DFT results

AcGaO3 (space group #221) / HSE06 hybrid DFT / calculated minimum direct energy gap: 5.04 eV
Li2SbSe3 (space group P-1) / HSE06 hybrid DFT / calculated VBM–CBM gap: 1.97 eV
NbRhSn half-Heusler / r2SCAN meta-GGA / E(ZrBeSi-type) − E(this structure): 178 meV atom⁻¹
RbLiO (space group Pnma) / HSE06 hybrid DFT / volume: 17.1 A^3/atom [observed: volume = 17.11 Å³/atom (diffraction)]
monocalcium aluminate-II / r2SCAN meta-GGA / volume: 12.5 A^3/atom [observed: volume = 12.73 Å³/atom (diffraction)]
TbAuGe (space group #186) / r2SCAN meta-GGA / volume: 20.9 A^3/atom
α-zinc pyrovanadate / r2SCAN meta-GGA / volume: 13.2 A^3/atom [observed: Zn2V2O7 (C2/m): volume = 12.71 Å³/atom (diffraction)]
Bi2Cu5B4O14 (space group P-1) / a test of r²SCAN+U's magnetic order (no splitting calculated) (remark: not an altermagnet) / HSE06 mean altermagnetic band splitting: 0.000 eV